First-principles data

formula & symmetry & case & measured & functional & remark & average volume per atom [A^3/atom] \\
\hline
LiMg6MnO8 & P4/mmm & -2% biaxial strain in the (100) plane & - & PET-OMat-S (machine-learned potential) & - & 9 \\
ScZr$_{4}$Ni$_{5}$Sn$_{5}$ & R3m & - & - & PBE & - & 19 \\
BaPbF$_{6}$ (barium hexafluoroplumbate(IV)) & R$\bar{3}$m & - & volume 15.08 Å³/atom (diffraction) & PBEsol & - & 16 \\
RuCoNi & I4mm & - & - & PBEsol & - & 11 \\
ordered Zr$_{0.5}$Ti$_{0.5}$Si & P2$_{1}$/m & biaxially strained by +3% in the (100) plane & - & SevenNet-0 (machine-learned potential) & - & 17 \\
SmCo4In2Si4 & I-42m & - & - & PBE & - & 16 \\
CaIn$_{2}$Si$_{2}$ & P4mm & - & - & PBEsol & - & 27 \\
MgFe$_{3}$C$_{2}$ & P6/mmm & - & - & PBE & - & 10 \\
ordered Ge$_{1.5}$Si$_{1.5}$N$_{4}$ & Pm & +2% [001] uniaxial strain & - & PBE & - & 12 \\
ordered GeS$_{0.5}$Se$_{1.5}$ & C2 & - & - & PBEsol & - & 26 \\
ReMoO$_{6}$ & P4/mmm & - & - & PET-MAD-S 1.6 (machine-learned potential) & - & 13 \\
ordered Si$_{0.5}$Ge$_{0.5}$ & Ama2 & +1% [010] uniaxial strain & - & MACE-MPA-0 (machine-learned potential) & - & 22 \\
Ca$_{2}$TiMnBi$_{4}$ & P$\bar{4}$m2 & - & - & PET-OMat-S (machine-learned potential) & - & 28 \\
NaZnHF$_{2}$ & Pmmm & at a pressure of 5 GPa & - & MACE-MPA-0 (machine-learned potential) & - & 11 \\
YAlO$_{3}$ (yttrium monoaluminate) & R$\bar{3}$c & initial space group R$\bar{3}$c & YAlO3 (P63/mmc): volume 12.34 Å³/atom (diffraction) & MACE-MPA-0 (machine-learned potential) & - & 10 \\
rocksalt lead monotelluride & Fm$\bar{3}$m & biaxially strained by -1% in the (001) plane & unstrained PbTe (Fm-3m): volume 33.61 Å³/atom (298 K, diffraction) & SevenNet-0 (machine-learned potential) & - & 35 \\
PbSiC$_{2}$ & P$\bar{4}$m2 & - & - & PBEsol & - & 14 \\
Mg$_{6}$CuS$_{7}$ & R$\bar{3}$m & - & - & MACE-MPA-0 (machine-learned potential) & - & 18 \\
ZrSnS2Se2 & C2 & -3% uniaxial strain along [010] & - & PBEsol & doubtful: it relaxed to a cell whose proportions differ from the given one's by over 8% & 29 \\
Hg$_{2}$O (dimercury oxide) & Pn$\bar{3}$m & at a pressure of 2 GPa & - & r2SCAN & - & 23 \\
WC-type tantalum(III) nitride & - & biaxially strained by +1.5% in the (0001) plane & unstrained TaN (P-6m2): volume 10.78 Å³/atom (diffraction) & PBEsol & - & 11 \\
Nd$_{2}$ZnTiO$_{6}$ & P4/mmm & at a pressure of 10 GPa & - & MACE-MPA-0 (machine-learned potential) & - & 12 \\
cubic perovskite RbZnF3 & Pm-3m & +2% biaxial strain in the (110) plane & unstrained RbZnF3 (P63/mmc): volume 14.50 Å³/atom (diffraction) & PBEsol & - & 14 \\
Zr3Al3C5 & P63/mmc & -1.5% uniaxial strain along [1-100] & - & PBE & - & 12 \\